Calculated properties

NbCoGa2 (#123), -1% uniaxial strain along [100] by r²SCAN → magnetic moment 0.15 Bohr magnetons per atom
Mn2SnTe4 (#65) by HSE06 (remark: not the ground state) → magnetic moment 0.00 Bohr magnetons per atom
CaFeO4 (#88) by MS-PBEl → magnetic moment 0.00 Bohr magnetons per atom
TiVCo2As2 (#115) by MS0 → magnetic moment 0.17 Bohr magnetons per atom
PdNi5 (#65) by r²SCAN → magnetic moment 0.69 Bohr magnetons per atom
FeIr7 (#225), at 20 GPa by r²SCAN (remark: not the ground state) → magnetic moment 0.55 Bohr magnetons per atom
defect chalcopyrite MnGa2S4, +3% biaxial strain in the (001) plane, other dimensions held by rVV10+U → magnetic moment 0.71 Bohr magnetons per atom
V3InO6 (#146) by HISS → magnetic moment 0.60 Bohr magnetons per atom
ZnMnF6 (#148), on the lattice of ZnIrF6 by PBEsol → magnetic moment 0.38 Bohr magnetons per atom [expt.: unstrained ZnMnF6 (LiSbF6 type, R-3): saturation moment per atom = 0.359 μB (4.2 K, magnetization vs 1/H)]
Mn2CoGe (#216), -3% biaxial strain in the (001) plane, other dimensions held by LDA → magnetic moment 0.74 Bohr magnetons per atom [expt.: unstrained Mn2CoGe (F-43m): saturation moment per atom = 0.7475 μB (polycrystal, 5 K, SQUID)]
BaRuFeSe6 (#149) by LDA → magnetic moment 0.15 Bohr magnetons per atom
1T-VTe2 (P-3m1), +4.5% shear strain between [1-100] and [11-20] by rVV10 → magnetic moment 0.40 Bohr magnetons per atom
FeBi2 (#58) by BLYP → magnetic moment 0.52 Bohr magnetons per atom
CoSn (#11), on the lattice of AuSn by HSE06 → magnetic moment 0.96 Bohr magnetons per atom
V2Mn3Al (#65), +1.6% uniaxial strain along [100], other dimensions held by PBEsol (remark: doubtful) → magnetic moment 0.31 Bohr magnetons per atom
YMnRuGe2 (F222) by LDA → magnetic moment 0.54 Bohr magnetons per atom
LuCoPO (#129), -0.75% biaxial strain in the (001) plane by HSE06 → magnetic moment 0.16 Bohr magnetons per atom
Mo3Co2Ni (#187), on the lattice of Mo3Ru2Ni by r²SCAN (remark: doubtful) → magnetic moment 0.42 Bohr magnetons per atom
Mn3Pd2PtNi6 (#12) by PBEsol → magnetic moment 1.18 Bohr magnetons per atom
Na2AuCoO4 (#8), +1.5% biaxial strain in the (100) plane, other dimensions held by PBEsol (remark: doubtful: it relaxed to a cell whose proportions differ from the given one's by over 8%) → magnetic moment 0.00 Bohr magnetons per atom
BaVZnF6 (#149) by WC → magnetic moment 0.33 Bohr magnetons per atom
CoV2S6 (#12) by rVV10 → magnetic moment 0.11 Bohr magnetons per atom
KMnTe2 (#119) by PBEsol+SOC → magnetic moment 1.00 Bohr magnetons per atom
LiLu2RuO6 (P21/c), -0.8% uniaxial strain along [010] by r²SCAN → magnetic moment 0.30 Bohr magnetons per atom
YCo4Ga (F-43m), -3% uniaxial strain along [001], other dimensions held by AM05 → magnetic moment 0.72 Bohr magnetons per atom [expt.: unstrained YCo4Ga (alloy, P6/mmm): saturation moment per atom = 0.7167 μB (4 K, magnetisation to 9 T)]
MnFe2Co3 (#123) by r²SCAN → magnetic moment 2.33 Bohr magnetons per atom
Co2GaGe (#225) by WC → magnetic moment 0.31 Bohr magnetons per atom
TiMnAu4 (#65) by PBEsol (remark: doubtful: it relaxed to a cell whose proportions differ from the given one's by over 8%) → magnetic moment 0.74 Bohr magnetons per atom
CaVO3 (#161), on the lattice of CaNbO3 by r²SCAN → magnetic moment 0.20 Bohr magnetons per atom
PrCu2B2 (#69) by PBEsol+U → magnetic moment 0.40 Bohr magnetons per atom
ZrMoS3Te (#156), at 4 GPa by HSEsol → magnetic moment 0.14 Bohr magnetons per atom
CdCo3Ge2 (#191) by LDA → magnetic moment 0.06 Bohr magnetons per atom